Computed values

When VMoCo3Ni (No. 5) is calculated with DFT-PBE, the E_form is -0.05 eV atom⁻¹.

We ran DFT-r2SCAN on rutile titanium dioxide and found that its calculated electronic band gap is 2.18 eV. Measurements on it find a band gap of 3.02 eV (rutile, indirect).

We ran DFT-PBEsol on a (100)-oriented film of tin dioxide (thickness of about 12 Å, with substitution of the outermost O by Se) and found that its WF is 4.82 eV.

We ran DFT-PBE on MgAl2TiN4 (No. 187) and found that its volume is 11.1 Å^3/atom.

We ran DFT-PBE on the (100) lithium zinc thiophosphate surface (No. 82) (film thickness 14.3 Å) (remark: doubtful: it includes the strain energy of another functional's geometry) and found that its surface energy γ is 0.32 J/m^2.

When the (110) surface of B2 IrAl (Pm-3m) (4.2 Å film) is calculated with DFT-PBEsol, the average DOS within approximately ±0.2 eV of the Fermi level is 0.754 states/eV per atom.

When the neutral silicon vacancy (V_Si) (site 3 of 3) in Ge7Si3 (No. 160) (30-atom supercell, Ge-rich conditions) is calculated with PET-OMat-S (machine-learned potential), the defect formation enthalpy ΔHf is 2.55 eV.

When Ag substituting for Au (5-fold site) in ThAu2Al2 (Cmme) (1 in 12) is calculated with r²SCAN+D3(BJ), the energy of substitution is 1.34 eV.

We ran HSE06@PBE on the (100) Li3AgCl3Br surface (No. 107) (film thickness 12.9 Å) and found that its ionization potential (IP) is 6.91 eV.

We ran PBE+D3(BJ) on an atomically thin sheet of antimony selenide (No. 62) (thickness 1 layer) and found that its cleavage energy is 0.54 J/m^2.

When fcc Ca (Fm-3m) is calculated with MEAM (force field), the volume is 43.4 Å^3/atom. When it is measured, the volume is 43.34 Å³/atom (diffraction).

When an atomically thin sheet of CdCl2-type cobalt chloride (3 monolayers) is calculated with DFT (LDA), the WF is 6.40 eV.

When the (010) PtNiGeSi surface (No. 11) (film thickness 5.4 Å) is calculated with DFT-PBE, the nearest-neighbor distance averaged over all atoms is 2.325 angstrom, the z_max − z_min of the slab's atomic positions is 3.705 angstrom and the minimum distance between any two atoms is 2.235 angstrom.

We ran DFT-PBE on a calcium dopant on a barium site (Ca_Ba) in Ba3N (No. 193) (16.7% Ca doping) and found that its average DOS within approximately ±0.4 eV of the Fermi level is 0.867 states/eV per atom.

When the (001) surface of monoclinic HfO2 (P21/c) (7.9 Å film) is calculated with HSE06@PBE, the calculated electronic band gap is 6.10 eV. When bulk HfO2 (monoclinic, P21/c) is measured, the band gap is 5.8 eV.

We ran DFT-PBEsol on the (110) LaCu2In surface (No. 225) (film thickness 7.2 Å) and found that its surface energy γ is 1.09 J/m^2.

When the (10-10) HfNbC2 surface (No. 166) (film thickness 4.6 Å) is calculated with DFT-PBEsol, the average DOS within approximately ±0.2 eV of the Fermi level is 0.578 states/eV per atom.

When In5GaTe3Se3 (No. 8) is calculated with PBE+D3(BJ), the E_form is -0.37 eV atom⁻¹.

We ran rev-vdW-DF2 on an atomically thin sheet of ferric chloride (No. 149) (thickness 1 layer) and found that its largest local spin magnetic moment μ_spin is 3.829 μ_B.

We ran PBE+rVV10L on a tungsten dopant on a vanadium site (W_V) in VTaC2 (No. 166) (25% W doping) and found that its average DOS within approximately ±0.4 eV of the Fermi level is 0.404 states/eV per atom.

We ran BLYP on Sr2HfZrS4O2 (No. 12) and found that its me* is 0.32 m_0.

When the (010) surface of SnGeSTe (Cm) (4.2 Å film) is calculated with DFT-PBE, the calculated electronic band gap is 1.07 eV.

When the (11-20) SnGeSSe surface (No. 160) (film thickness 8.0 Å) is calculated with HSE06@PBE, the ionization potential (IP) is 5.08 eV.

We ran BLYP on the (100) zirconia surface (No. 29) (film thickness 10.6 Å) and found that its calculated direct band gap is 3.742 eV. Experimentally, bulk ZrO2 (monoclinic, P21/c) has a smallest direct gap of 5.3 eV (electron energy loss spectroscopy).

When the (11-20) surface of LaYO3 (P3m1) (7.6 Å film) is calculated with WC, the conduction band minimum below the vacuum level is 0.66 eV.

We ran DFT-r2SCAN on beta-copper pyrophosphate and found that its net spin moment is 0.18 μB/atom.

We ran DFT-PBE on SrPbZrTiO6 (No. 25) and found that its E_form is -2.82 eV atom⁻¹.

We ran PBE+D3 on a sulfur dopant on an iodine site (S_I) (site 1 of 2) in 4H-cadmium iodide (1 out of 16) (remark: doubtful) and found that its net spin magnetic moment per cell is 1 μ_B.

When an atomically thin sheet of monoclinic indium monoselenide (4 monolayers) is calculated with DFT (LDA), the conduction band minimum below the vacuum level is 4.34 eV. As measured, InSe (layered, R3m) has an electron affinity of 4.45 eV (few layers).

We ran DFT-PBEsol on the (010) TiNbSi4 surface (No. 38) (film thickness 5.3 Å) and found that its surface energy γ is 2.20 J/m^2.

We ran DFT-PBE on WMo2Ni2 (No. 12) and found that its minimum distance between any two atoms is 2.596 angstrom.

We ran DFT-PBE on the (11-20) GaAlSb2 surface (No. 160) (film thickness 6.6 Å) and found that its ionization potential (IP) is 4.75 eV.